Simulation summary

trigonal NbTa₂O₆ (space group P3̄m1, trigonal) was studied in DFT-r2SCAN (remark: without LO-TO splitting), where its ω_max(Γ) equals 623 cm-1.
Within DFT-PBEsol, hexagonal KSrCO₃F (space group P6̄m2, hexagonal) (+1.5% uniaxial strain along [0001]) (remark: without LO-TO splitting) is found to have an ω_max(Γ) of 1430 cm-1.
Within DFT-PBEsol, SnSi3O8 (space group C2/m) (+1% biaxial strain in the (010) plane) (remark: without LO-TO splitting) is found to have an ω_max(Γ) of 851 cm-1.
NaCl-type AlAs was studied in GFN1-xTB (tight binding) (remark: without LO-TO splitting), where its ω_max(Γ) equals 231 cm-1. Experimentally, AlAs (zinc blende, F-43m) has a highest zone-centre phonon of 363 cm⁻¹ (Raman).
Within DFT-PBE, fluorite-type SrCl₂ (space group Fm3̄m, cubic) (remark: without LO-TO splitting) is found to have an ω_max(Γ) of 171 cm-1.
orthorhombic CoNi₂B₃ (space group Cmcm, orthorhombic) was studied in MACE-MPA-0 (machine-learned potential) (remark: without LO-TO splitting), where its ω_max(Γ) equals 726 cm-1.
Within DFT-r2SCAN, a freestanding sheet of GaSe (remark: without LO-TO splitting) is found to have an ω_max(Γ) of 315 cm-1.
Within DFT-r2SCAN, hcp Cd (+2.25% uniaxial strain along [11-20]) (remark: without LO-TO splitting) is found to have an ω_max(Γ) of 90 cm-1.
3C-SiC (space group F-43m) (-2.4% uniaxial strain along [001]) was studied in DFT (LDA) (remark: without LO-TO splitting), where its ω_max(Γ) equals 810 cm-1. Experimentally, unstrained SiC (3C (zinc blende), F-43m) has a highest zone-centre phonon of 797.5 cm⁻¹ (292 K, FTIR reflectance).
Within DFT-PBE, rhombohedral ordered SnS₀.₅Se₀.₅ (space group R3̄m, rhombohedral) (-3% biaxial strain in the (10-10) plane, other dimensions held) (remark: without LO-TO splitting) is found to have an ω_max(Γ) of 191 cm-1.
orthorhombic MnFe₂Pt₂Co₇ (space group Pmm2, orthorhombic) was studied in PET-OMat-S (machine-learned potential) (remark: without LO-TO splitting), where its ω_max(Γ) equals 278 cm-1.
Within SevenNet-l3i5 (machine-learned potential), GaAl2 (space group P-3m1) (remark: doubtful: it relaxed to a cell whose proportions differ from the given one's by over 8%; without LO-TO splitting) is found to have an ω_max(Γ) of 221 cm-1.
Within DFT-r2SCAN, rosiaite-type CaSb₂O₆ (remark: without LO-TO splitting) is found to have an ω_max(Γ) of 665 cm-1.
Within GFN1-xTB (tight binding), rhombohedral ordered Si₀.₅Ge₀.₅ (space group R3̄m, rhombohedral) (-1% biaxial strain in the (0001) plane) (remark: without LO-TO splitting) is found to have an ω_max(Γ) of 389 cm-1. In experiments on Si0.5Ge0.5 (diamond-type random alloy, Fd-3m), the highest zone-centre phonon is 490 cm⁻¹ (film, 300 K, Raman scattering).
Within PET-OMat-S (machine-learned potential), Te2MoO9 (space group Cmmm) (remark: without LO-TO splitting) is found to have an ω_max(Γ) of 849 cm-1.
Within SevenNet-l3i5 (machine-learned potential), hexagonal CdS (space group P6₃mc, hexagonal) (on the lattice of CdSe) (remark: without LO-TO splitting) is found to have an ω_max(Γ) of 234 cm-1. Experiment gives CdS (F-43m) a highest zone-centre phonon of 246 cm⁻¹ (film, 4.1 nm, 100 K, in situ resonant Raman).